Computed values

SrCaMgPBi [Cmc21]
functional: LDA
hole mass (harmonic mean over directions): 0.306 m_e

FeSeS [Pmn21, no. 31]
functional: PET-OMat-S (machine-learned potential)
remark: without LO-TO splitting
top optical phonon: 399 cm⁻¹

Cs2SrF4 [I4/mmm, no. 139], at 1 GPa
functional: HSE06
calculated band gap: 7.7 eV

YTi3 [P63/mmc]
functional: PBEsol+DMFT
largest lasting moment of a d shell in the paramagnet: 0.231 μB
largest instantaneous moment of a d shell: 1.687 μB
mass enhancement of the quasiparticles: 1.244

ordered YW0.5Mo0.5 [P4mm, no. 99]
functional: HSE06
density of states within about 0.2 eV of the Fermi level: 0.701 states/eV per atom
mean Fermi velocity: 3.939 10⁵ m/s

RbMgBi [P4/nmm, no. 129]
functional: r²SCAN
remark: without LO-TO splitting
top optical phonon: 245 cm⁻¹

HfNb2N [P4/nmm, no. 129], +1% biaxial strain in the (001) plane
functional: PET-MAD-S 1.6 (machine-learned potential)
volume: 15 Å³ per atom

Y3MoRu4 [P4/mmm]
functional: WC
density of states within about 0.2 eV of the Fermi level: 0.622 states/eV per atom

Ta2Mo2CN3 [Pm, no. 6]
functional: rMS-RPBEl
calculated band gap: 0.0 eV

Rh5Ge3 [Cmmm, no. 65]
functional: rev-vdW-DF2
remark: doubtful: it includes the strain energy of another functional's geometry
energy of formation: -0.4 eV per atom

V5Pt [Cmmm, no. 65]
functional: HSE12s
density of states within about 0.2 eV of the Fermi level: 0.553 states/eV per atom

Ga3PAsSb [Cm, no. 8], on the lattice of Al3PAsSb
functional: LDA
remark: doubtful: the gap is so narrow that the bands may be crossed or inverted
calculated smallest direct gap: 0.064 eV

Nb2AlC [R-3m, no. 166], +3% biaxial strain in the (0001) plane, other dimensions held
functional: GGA-PBEsol
lowest optical phonon at the zone centre (negative if imaginary): 157.0 cm⁻¹

rutile tungsten dioxide, +1% biaxial strain in the (100) plane, other dimensions held
functional: HSEsol+SOC
density of states within about 0.2 eV of the Fermi level: 0.171 states/eV per atom

Ta5Co [P4/mmm]
functional: r²SCAN
volume: 17 Å³ per atom

LuTaS4 [C2/c, no. 15], +1% uniaxial strain along [001]
functional: optB88-vdW
calculated smallest direct gap: 0.642 eV

Au3Cu [I4/mmm, no. 139], +2.4% biaxial strain in the (100) plane
functional: EAM (force field)
volume: 15 Å³ per atom
observed: unstrained Au3Cu (Pm-3m): volume 17.07 Å³/atom (diffraction)

ordered SrZn0.5Cd1.5SnSi [C2, no. 5], on the lattice of Sr2ZnCd3Ge2Si2
functional: GGA-PBEsol
lowest optical phonon at the zone centre (negative if imaginary): -63.84 cm⁻¹

Sc2PBi [P63/mmc, no. 194], +1.5% biaxial strain in the (11-20) plane, other dimensions held
functional: LDA
remark: doubtful: it relaxed to a cell whose proportions differ from the given one's by over 8%
density of states within about 0.2 eV of the Fermi level: 0.696 states/eV per atom
energy relative to the unstrained cell: 5.811 meV/atom
mean in-plane stress, positive in tension: 2.652 GPa

ordered Sc0.25Ga0.25Al0.5N [P2/m, no. 10]
functional: r²SCAN
energy of formation: -1.3 eV per atom

SrGeF6 [Fm-3m]
functional: r²SCAN
volume: 19 Å³ per atom

SrAu2Cd [R-3m, no. 166]
functional: HSE06
remark: without LO-TO splitting
top optical phonon: 139 cm⁻¹

Zr2Sn3S7Se3 [P3m1, no. 156]
functional: r2SCAN+D3(BJ)
bulk modulus: 35 GPa

HfSnO4 [Cmmm, no. 65], -3% biaxial strain in the (001) plane
functional: r²SCAN
energy relative to the unstrained cell: 27.43 meV/atom
mean in-plane stress, positive in tension: -11.95 GPa